Calculated properties

triclinic WCuO<sub>4</sub>
functional: revPBE
remark: it relaxed far from the starting structure
elastic constant C33: 137 GPa
elastic constant C44: 53.7 GPa
elastic constant C66: 52.4 GPa

C15 Al<sub>2</sub>Gd
functional: r2SCANh
spin moment of Gd: 7.29 μB

MoNa<sub>3</sub>O<sub>4</sub>Cl [P4/nmm, No. 129]
functional: r2SCAN+rVV10
volume: 16.1 Å³ per atom
lab value: volume = 16.66 Å³/atom (296 K, diffraction)

NaCrSi2O6 [C2/c]
functional: PBE+U
spin moment of Cr: 2.44 μB
lab value: ordered moment = 2.3 μB (for Cr)

alpha-Ta<sub>2</sub>C
functional: r2SCAN+rVV10, corrected for spin-orbit coupling
energy of formation: -0.73 eV per atom
lab value: formation enthalpy = -48.5 kcal/mol (298 K)

Co<sub>3</sub>CeB<sub>2</sub> [P6/mmm, No. 191]
functional: PBE+D3
spin moment of Ce: 0.00 μB
spin moment of Co: 0.00 μB

Ni2TiAl [Fm-3m]
functional: LAK
energy of formation: -0.57 eV per atom

UAs<sub>2</sub> [P4/nmm, No. 129]
functional: rev-vdW-DF2
lattice constant a: 3.952 Å
lattice constant c: 8.038 Å
lab value: a = 3.954, c = 8.116 Å (Cu2Sb type (C38), X-ray powder diffraction)

yellow-phase SnCsI<sub>3</sub>
functional: HSE
computed least direct gap: 2.82 eV

InI [Cmcm, No. 63], on the r2SCAN+rVV10 structure
functional: G₀W₀@PBE
computed band gap: 1.77 eV

mullite-type PbAlO<sub>4</sub>B
functional: GGA-PBEsol
bulk modulus: 79 GPa

MnTbO<sub>3</sub> [Pnma, No. 62]
functional: HSE
energy of formation: -2.85 eV per atom

BaSn5 [P6/mmm]
functional: vdW-DF-cx
volume: 29.2 Å³ per atom

full-Heusler TiCo<sub>2</sub>Si
functional: GGA-PBE
energy of formation: -0.67 eV per atom
lab value: formation enthalpy = -245 kJ/mol (give or take 0.018, at 298 K, by direct synthesis calorimetry)

hexagonal GaS, on the r2SCAN+rVV10 structure
functional: HSE
computed band gap: 2.33 eV
lab value: band gap = 2.5 eV

CrLiGe<sub>2</sub>O<sub>6</sub> pyroxene
functional: PBE0
computed least direct gap: 5.56 eV